Calculated properties

Ge₁₆Hf₁₅Os [Cm, No. 8] by PBEsol => bulk modulus B 138 GPa
B₂Co₃Hf [P6/mmm, No. 191] by r²SCAN => bulk modulus B 273 GPa
metanatrolite (Al₂Na₂O₁₀Si₃) [C2, No. 5] by r²SCAN => bulk modulus B 44 GPa
GeTi₂Zr [Cmcm, No. 63] by r²SCAN+rVV10 => bulk modulus B 129 GPa
Cu₅Pd₂ [Cmmm, No. 65] by r²SCAN+rVV10 => bulk modulus B 178 GPa
Ag2BeGeTe4 [I-4] by r²SCAN+rVV10 => bulk modulus B 51 GPa
LiNa₃O₅Te [P1̄, No. 2] by r²SCAN+rVV10 => bulk modulus B 67 GPa
Nb₄Ru [C2/m, No. 12] by r²SCAN => bulk modulus B 202 GPa
rock-salt NTi [Fm3̄m, No. 225] by PBEsol => bulk modulus B 302 GPa; vs experimental value: bulk modulus 288 GPa (rock salt (B1))
N₂SiY₃ [P6₃/mmc, No. 194] by PBEsol => bulk modulus B 128 GPa
CaCu₄Si₄Y [P4/mmm, No. 123] by PBEsol => bulk modulus B 116 GPa
Sr15BeCo8Nb8O48 [P1] by r²SCAN+U => bulk modulus B 182 GPa
NbSiSb [P4/nmm] by PBEsol => bulk modulus B 148 GPa
InScTe₃ [R3m, No. 160] by r²SCAN => bulk modulus B 22 GPa
2H-MoTe₂ by r²SCAN+rVV10 => bulk modulus B 40 GPa; vs experimental value: bulk modulus 39.4 GPa (by x-ray diffraction under pressure, on a powder)
AsBaFZn [P4/nmm, No. 129] by r²SCAN+rVV10 => bulk modulus B 58 GPa; vs experimental value: bulk modulus 56 GPa (powder, synchrotron XRD in a diamond anvil cell to 17.5 GPa)
Hg₃Mg₈OsS₁₂ [P1, No. 1] by r²SCAN => bulk modulus B 58 GPa
Ga₃La₂Pd [Cm, No. 8] by r²SCAN => bulk modulus B 66 GPa
P₃Sr [C2/m, No. 12] by r²SCAN => bulk modulus B 51 GPa
Fe₈Ni [I4/mmm, No. 139] by PBEsol => bulk modulus B 180 GPa
MnNiAl2 [P4/mmm] by r²SCAN => bulk modulus B 112 GPa
AsGaSr [Pnma, No. 62] by r²SCAN => bulk modulus B 45 GPa
Ba2V5O9 [P4/mmm] by r²SCAN => bulk modulus B 177 GPa
Co₇Mo₆ μ phase by PBEsol => bulk modulus B 291 GPa
InTe₄Y₅ [Immm, No. 71] by r²SCAN+rVV10 => bulk modulus B 63 GPa
ordered In₀.₇₅Ga₀.₂₅N [Cm, No. 8] by r²SCAN => bulk modulus B 150 GPa
ThRh2In2 [Cmc21] by r²SCAN => bulk modulus B 113 GPa
cubic perovskite KO₃Pa by r²SCAN => bulk modulus B 144 GPa
MgAl2SiN4 [Pmn21] by r²SCAN+rVV10 => bulk modulus B 201 GPa
Ca5Sn2Bi [I4/mcm] by r²SCAN+rVV10 => bulk modulus B 37 GPa
CdZrTeO6 [P312] by r²SCAN+rVV10 => bulk modulus B 126 GPa
HfIn₂S₃ [P2₁/m, No. 11] by r²SCAN+rVV10 => bulk modulus B 27 GPa